Computed values

Compound & Space group & Functional & V/N [Å^3/atom] & expt. \\
\hline
hexagonal TiCoSi & #189 & r2SCAN & 12.8 & - \\
orthorhombic MoCrAl2B2 & #38 & r2SCAN & 10.9 & - \\
Au6ZnGa2 & C2/m & r2SCAN & 17.7 & - \\
rhombohedral BaCa2Pt9 & #166 & r2SCAN & 18.9 & - \\
orthorhombic KNd(CO3)2 & #31 & r2SCAN & 13.5 & - \\
monoclinic Sr3Pm2UP6 & #12 & r2SCAN+rVV10 & 26.1 & - \\
trigonal Rb3Na2UF9 & #164 & r2SCAN+U & 18.1 & - \\
tetragonal La2Pd4Ge3Sb & #115 & r2SCAN & 20.4 & - \\
orthorhombic KCoZrS3 & #63 & r2SCAN & 21.5 & - \\
tetragonal LiAuGa2S4 & #82 & r2SCAN & 20.5 & - \\
orthorhombic La2Rh4Ga3 & #64 & r2SCAN & 18.2 & - \\
rhombohedral Nb2V3W & #166 & r2SCAN & 15.7 & - \\
tetragonal TiCoAl2 & #123 & r2SCAN & 13.8 & - \\
hexagonal MnCuGa & #189 & r2SCAN & 13.8 & - \\
orthorhombic La6Rh4Ag & #63 & r2SCAN & 27.9 & - \\
tetragonal Ra4AmO5 & #79 & r2SCAN & 22.2 & - \\
monoclinic C14H15ClN2 & #4 & r2SCAN+rVV10 & 9.7 & - \\
hexagonal ScAgGe & #189 & r2SCAN & 18.4 & - \\
Zr2FeCo3 & P63/mmc & r2SCAN & 14.2 & - \\
elpasolite K2LiScF6 & - & r2SCAN & 13.4 & - \\
orthorhombic La3Cr2CmV2O12 & #25 & r2SCAN+U & 11.8 & - \\
orthorhombic Zr3TiPd2 & #65 & r2SCAN & 19.2 & - \\
PaTl2Po3 & C2/m & r2SCAN+rVV10 & 37.7 & - \\
cubic MoCr10C3 & #225 & r2SCAN & 11.2 & - \\
monoclinic K4Co(PO4)2 & #12 & r2SCAN+U & 14.3 & - \\
C11H13N3O8 & P-1 & r2SCAN+rVV10 & 8.9 & - \\
triclinic C16H8F8I4S2 & #2 & r2SCAN+rVV10 & 14.3 & volume 15.08 Å³/atom (293 K, diffraction) \\
rhombohedral Sc2MgRh4In & #166 & r2SCAN & 16.0 & - \\
rhombohedral La2AuZn16 & #160 & r2SCAN & 16.4 & - \\
triclinic C9H11ClN2O & #2 & r2SCAN+rVV10 & 9.7 & volume 10.41 Å³/atom (293 K, diffraction) \\
trigonal Mg3AgAu2 & #164 & r2SCAN & 17.6 & - \\
cubic NiPtCuSn & #216 & r2SCAN & 14.5 & - \\